First-principles data

We ran DD-r²SCANH on InNaSTe (space group #9) (at the lattice parameters of NaGaSTe) and found that its calculated energy gap is 3.27 eV. When HfSSe (space group P3m1) is calculated with HSE06+D3(BJ), the calculated energy gap is 0.35 eV. We ran hybrid DFT (HSE06) on CuSiP2 (space group P-4m2) and found that its calculated energy gap is 0.00 eV. We ran hybrid DFT (HSE06) on MgSSeZn (space group #160) ((101̄0) biaxial strain, ε = -0.8%) and found that its calculated energy gap is 3.06 eV. When InGaAt6 (space group C2) is calculated with optB88-vdW, the calculated energy gap is 0.39 eV. When Ca₂Ga₂Se₅ (space group #164) (at the lattice parameters of Ca₂Al₂Se₅) is calculated with r²SCAN+rVV10, the calculated energy gap is 0.38 eV. When AgAsS (space group #62) is calculated with DFT (r2SCAN) (remark: doubtful: so small a gap may close between the k-points), the calculated energy gap is 0.10 eV. As measured, unstrained PSi (Cmc21) has a band gap of 1.71 eV. We ran optB88-vdW on PSi (space group #164) ((0001) biaxial strain, ε = +2%) and found that its calculated energy gap is 0.19 eV. When Hg₃S₈Zn₅ (space group #156) is calculated with DFT (LDA), the calculated energy gap is 0.17 eV. When Fe2As2O7 (space group C2/m) is calculated with LDA+SOC, the calculated energy gap is 0.00 eV. When Cu3S4Sb (I-42m) is measured, the band gap is 0.74 eV (famatinite, 298 K). We ran HISS on famatinite Cu₃S₄Sb (remark: doubtful) and found that its calculated energy gap is 0.85 eV. When InGa2AlAs4 (space group Pmm2) is calculated with r²SCANh, the calculated energy gap is 1.36 eV. When Ba₄BrClP₂ (space group #10) is calculated with hybrid DFT (HSE06), the calculated energy gap is 1.88 eV. We ran hybrid DFT (HSE06) on Al₂InN₃Ti₆ (space group #12) and found that its calculated energy gap is 0.00 eV. We ran WC on CoFeSn₄ (space group #97) and found that its calculated energy gap is 0.00 eV. When AlAs₄BGaIn (space group #82) is calculated with SOGGA, the calculated energy gap is 0.85 eV. We ran AM05 on As₂Ga₅P₂Sb (space group #160) and found that its calculated energy gap is 0.00 eV. We ran PBEsol+U on Cd5S3SeTe (space group Imm2) and found that its calculated energy gap is 0.39 eV. We ran hybrid DFT (HSE06) on AsInO₃ (space group #33) and found that its calculated energy gap is 3.53 eV. We ran r²SCAN+SOC on LiS₈Y₅ (space group #82) and found that its calculated energy gap is 2.36 eV. We ran DSH on Mg₄SSe₃ (space group #221) and found that its calculated energy gap is 3.09 eV. We ran DFT (r2SCAN) on Nb₂Si (space group #140) and found that its calculated energy gap is 0.00 eV. We ran mTASK on Mo₂S₆Se₂VW (space group #1) and found that its calculated energy gap is 0.00 eV. We ran SG4 on Br₄CsRb (space group #12) and found that its calculated energy gap is 2.09 eV.